First-principles data

With DFT (PBE), we obtain for Li2O (space group Fm-3m) (+2% biaxial strain in the (001) plane) an average electron effective mass of 0.60 m_0.

With DFT (r2SCAN), we obtain for rock-salt cesium fluoride (space group Fm-3m) an average electron effective mass of 0.42 m_0.

Calculations on vacancy-ordered double perovskite rubidium hexachlorozirconate with DFT (r2SCAN) (remark: doubtful) yield an average electron effective mass of 1.96 m_0.

With DFT (PBE), we obtain for tetragonal ordered Cd0.75Zn0.25S (space group P-4m2) an average electron effective mass of 0.13 m_0.

With LAK, we obtain for ScYGaN3 (space group P3m1) an average electron effective mass of 0.40 m_0.

With DFT (PBE), we obtain for half-Heusler HfPtGe (space group F-43m) an average electron effective mass of 1.01 m_0.

Calculations on cubic perovskite cesium cadmium fluoride (space group Pm-3m) with rSCAN yield an average electron effective mass of 0.42 m_0.

With DFT (PBEsol), we obtain for tetragonal AlBP2 (space group P-4m2) (pressurized to 5 GPa) an average electron effective mass of 0.43 m_0.

With DFT-LDA, we obtain for defect chalcopyrite cadmium gallium selenide (space group I-4) an average electron effective mass of 0.12 m_0. As measured, CdGa2Se4 (I-4) has an electron mass of 0.14 m_e (single crystal, 13 K, analysis of measured exciton spectra).

Calculations on tetragonal AlB2P2As (space group I-4m2) with PBE+D3(BJ) (remark: doubtful) yield an average electron effective mass of 0.39 m_0.

With DFT-LDA, we obtain for cubic cesium hexachlorogermanate (Cs2GeCl6) (space group Fm-3m) an average electron effective mass of 0.58 m_0.

Calculations on rhombohedral MgPbSeTe (space group R3m) with DFT (PBEsol) yield an average electron effective mass of 0.22 m_0.

With PBE+rVV10L, we obtain for rutile tin dioxide (space group P4_2/mnm) (under biaxial strain of -2.4% in the (001) plane) an average electron effective mass of 0.18 m_0. Experiment gives unstrained SnO2 (P42/mnm) an electron mass of 0.3 m_e (density-of-states).

With DFT (PBE), we obtain for zinc-blende CdTe (space group F-43m) (at 1.5 GPa) an average electron effective mass of 0.06 m_0. Measurements on CdTe (F-43m) at ambient pressure find an electron mass of 0.11 m_e (density-of-states).

With DFT (r2SCAN), we obtain for α-B (space group R-3m) (-2.4% biaxial strain in the (10-10) plane) (remark: doubtful) an average electron effective mass of 0.69 m_0. When unstrained B (β-rhombohedral, R-3m) is measured, the electron mass is 4.5 m_e.

Calculations on indium phosphide (InP) with DFT-LDA yield an average electron effective mass of 0.05 m_0. Measurements on InP (F-43m) find an electron mass of 0.078 m_e (zincblende).